Simulation summary

According to r²SCAN, the (110) surface of SrV3O8 (space group C2/m) (4.7 Å film) has an E_vac − E_CBM of 5.3 eV. At the DD-r2SCANH level, CaTiGeO5 (space group C2/c, No. 15) shows a computed widest band gap in the vicinity of the Fermi level of 5.377 eV and a computed HOMO-LUMO gap of 5.377 eV. At the GGA-PBEsol level, V2Ru3Ge2(11-20) surface (space group R3m, No. 160) (8.3-Å-thick slab) shows a surface energy σ of 2.3 J/m^2. At the r²SCAN level, a neutral N interstitial defect (N_{i}) in Pd12CuSn6 (space group R-3, No. 148) (38 atoms per supercell) shows a maximum host-atom displacement Δr_max of 0.212 Å. According to r2SCAN+D3(BJ), a neutral In antisite on the As site (In_{As}) (site 3 of 3) in In4AlP2As3 (space group Imm2, No. 44) (30 atoms per supercell) has a computed widest band gap in the vicinity of the Fermi level of 0.260 eV and a computed HOMO-LUMO gap of 0.000 eV. At the DFT-LDA level, the (110) surface of Ru4Rh5 (space group I4/mmm) (11.3 Å film) shows a mean density of states in a window of roughly ±0.2 eV centred on E_F of 1.315 states/eV per atom. According to HSE, CdZn2S3 (space group R3m, No. 160) has a computed widest band gap in the vicinity of the Fermi level of 2.657 eV and a computed HOMO-LUMO gap of 2.657 eV. At the HSE level, a (001) slab of HfIn2 (approximately 13 Å thick, with Ga on the outermost In sites) shows a mean density of states in a window of roughly ±0.2 eV centred on E_F of 0.324 states/eV per atom. According to r²SCAN, IrPd2Sn4 (space group R-3m, No. 166) has a mean density of states in a window of roughly ±0.2 eV centred on E_F of 0.324 states/eV per atom. According to HSE, Si4PN3 (space group C2/m, No. 12) has a mass density of 2.727 g/cm³, an avg. NN distance r_NN of 1.813 Å, a cell length a of 9.998 Å, a length of lattice vector b of 6.040 Å, a c-axis lattice parameter of 7.487 Å and a conventional unit cell angle β of 93.11 °. At the r2SCAN+SOC level, neutral interstitial Sn (Sn_{i}) in CaIn2SnTe4 (space group P2/m, No. 10) (32 atoms per supercell) shows a mean density of states in a window of roughly ±0.4 eV centred on E_F of 0.347 states/eV per atom. At the revTPSS level, Li3Zn5Ag6 (space group Amm2, No. 38) shows a reflectivity at 589 nm of 85.25 %, an optical constant n at 589 nm of 0.663, a 589 nm extinction coefficient of 3.899, an optical constant n at 193 nm of 0.784 and a 193 nm extinction coefficient of 1.424. At the GGA-PBEsol level, the neutral Pt vacancy (V_{Pt}) (5-fold site) in La2Pt3AuAl4 (space group P-4m2, No. 115) (40-atom supercell, referenced to the pure elements) shows a defect formation energy of 3.2 eV. At the GGA-PBEsol level, Zn4Si3GeO12 (space group R3, No. 146) shows an electron band mass of 0.30 m_0. At the SOGGA level, YSc2O4 (space group Cmcm, No. 63) shows a mean density of states in a window of roughly ±0.4 eV centred on E_F of 0.257 states/eV per atom. According to HISS, a (100) slab of PdAu4Ag3 (film thickness ca. 10 Å, Miller indices {110} in the underlying tetragonal lattice, Cu substitution at the outermost Ag positions) has a workfunction of 4.9 eV. According to HSE, CdZnS2(110) surface (space group Pmc21, No. 26) (3.4-Å-thick slab) has a computed minimum vertical band gap of 3.376 eV. At the DFT-LDA level, the neutral vanadium vacancy (Vac_{V}) (next to 8 V) in V3Al (space group Fm-3m, No. 225) (32-atom host supercell, V-rich regime) shows a defect formation energy of 1.7 eV. According to r²SCAN, an In dopant on a Pd site (In_{Pd}) in SrPdZnGe2 (space group I-4m2, No. 119) (on 1 of 5 sublattice sites) (remark: doubtful) has a substitutional energy of 1.0 eV. At the GGA-PBEsol level, Mg substituting for Ca in SrCaSi4 (space group I-4m2) (1 in 5) shows a mean density of states in a window of roughly ±0.4 eV centred on E_F of 0.295 states/eV per atom. According to GGA-PBEsol, a vanadium dopant on a Ti site in Rb2Cu2TiS4 (space group P42/mcm, No. 132) (on 1 of 4 sublattice sites) has a computed widest band gap in the vicinity of the Fermi level of 1.163 eV and a computed HOMO-LUMO gap of 0.000 eV. As measured, undoped Rb2Cu2TiS4 (P42/mcm) has a band gap of 2.19 eV (optical absorption). At the BLYP level, PtAgBi2(10-10) surface (space group P-3m1, No. 164) (11.5-Å-thick slab) shows a workfunction of 3.8 eV. According to r2SCAN+D3(BJ), Zr5P2Se4 (space group C2/m, No. 12) has a cell length a of 6.380 Å, a length of lattice vector b of 3.683 Å and a c-axis lattice parameter of 19.47 Å. At the GGA-PBEsol level, a Cu dopant on a Pt site (Cu_{Pt}) in Sc4PtAu2Zn (space group R-3m, No. 166) (on 1 of 4 sublattice sites) shows a substitutional energy of 2.0 eV.